Q: What does optPBE-vdW give for Ta at the Sc position (site 1 of 2) in Sc6SnSe5 (C2/m) (sublattice concentration 1/24)?
A: The density of states within about 0.4 eV of the Fermi level is 0.562 states/eV per atom.

Task: estimate the rVV10 result for a 2D sheet of Te2As2S (R-3m) (3-layer-thick film).
Answer: ionization potential 5.0 eV

Q: What does PBEsol give for a neutral Cu interstitial in SrNiCuSi (P-6m2) (pure-element reservoirs, 32-atom supercell)?
A: The formation energy is 1.2 eV.

Task: estimate the PET-OMAD-S+D3(BJ) (machine-learned potential) result for wurtzite-stannite Cu2HgGeS4.
Answer: formation energy -0.4 eV/atom

Task: estimate the PBEsol result for P at the N position in Ba3NiN2O (P4/mmm) (sublattice concentration 1/8) (remark: doubtful: the cells may be in different spin or electronic states, so their differences needn't come from the stated change).
Answer: density of states within about 0.4 eV of the Fermi level 0.305 states/eV per atom, spin polarisation near the Fermi level 8.96 % and net spin moment of the cell 3.973 μB

Q: What does HSE06 give for As at the Ti position in L12 TiRh3 (sublattice concentration 1/8)?
A: The substitution energy is 1.8 eV.

Task: estimate the HSE06 result for the neutral O vacancy (4-fold site) in Sr2ScTiO6 (C2/m) (pure-element reservoirs, 30-atom supercell) (remark: doubtful: it includes the strain energy of another functional's geometry).
Answer: formation energy -1.8 eV

Q: What does HSE06 give for TiNbZnSn (Pmmm)?
A: The density of states within about 0.4 eV of the Fermi level is 0.374 states/eV per atom.

Q: What does SCAN+rVV10 give for the (010) surface of TaNbP2 (Pc) (4.7 Å film) (remark: doubtful: it includes the strain energy of another functional's geometry)?
A: The surface energy is 2.3 J/m2.

Measurements on undoped GeSe2 (amorphous) find an optical gap of 2.1 eV (298 K).
Q: What does GW (G0W0 from PBEsol) give for a neutral Se antisite on the Ge site in GeSe2 (germanium(IV) selenide) (I-42d) (calculated in a cell of 30 atoms)?
A: The calculated widest gap near the Fermi level is 1.713 eV and the calculated gap between filled and empty levels is 1.713 eV.

Q: What does PBEsol+D3(BJ) give for TeP2O6F2 (P-3) (remark: doubtful: it includes the strain energy of another functional's geometry)?
A: The formation energy is -2.0 eV/atom.

Q: What does PBEsol give for Co3Cu4 (Imm2)?
A: The lowest optical phonon at the zone centre (negative if imaginary) is 72.78 cm⁻¹.

Q: What does r²SCAN give for Al at the Ga position (next to 1 Ga and 3 Se) in a sheet of Ga3TeSeS (sublattice concentration 1/18) (remark: doubtful)?
A: The electron affinity is 3.6 eV.

Task: estimate the PBEsol result for ordered Sr2Al0.5Ga2.5 (Amm2).
Answer: bulk modulus 39 GPa

Task: estimate the HSE06 result for ordered Cs0.75Rb0.25BiH (P1).
Answer: calculated band gap 0.7 eV

Q: What does PBEsol give for the (111) surface of EuPd3 (Pm-3m) (4.7 Å film)?
A: The magnetic moment is 1.6 μB/atom.

As measured, Cs2O (R-3m) has a volume of 33.10 Å³/atom (diffraction).
Q: What does r²SCAN give for anti-CdCl2-type cesium monoxide?
A: The volume is 34 Å³/atom.

Q: What does r²SCAN give for In3N2P (Cc)?
A: The lattice constant a is 11.20 Å, the lattice constant b is 6.516 Å and the lattice constant c is 7.059 Å.

Task: estimate the HSE06 result for a (010)-oriented slab of MnPdTe4 (thickness ≈ 8 Å, indexed as {11-20} in the underlying hexagonal cell, Ni substituted for the outermost Mn).
Answer: calculated band gap 0.0 eV

Q: What does LDA give for ScAgSe2(001) surface (P212121) (slab thickness = 19.6 Å)?
A: The calculated smallest direct gap is 0.840 eV.

Q: What does HSE12 give for AgTlSnF6 (P312)?
A: The calculated widest gap near the Fermi level is 5.017 eV and the calculated gap between filled and empty levels is 5.017 eV.

Q: What does r²SCAN give for TiTaMo3(010) surface (Fmm2) (slab thickness = 9.1 Å)?
A: The work function is 4.7 eV.

Task: estimate the r²SCAN result for IrNiSi(110) surface (F-43m) (slab thickness = 7.7 Å).
Answer: surface energy 2.2 J/m2

Q: What does HSE06 give for a sheet of Ni5GaSe2 (I4/mmm) (1 layer)?
A: The calculated band gap is 0.0 eV.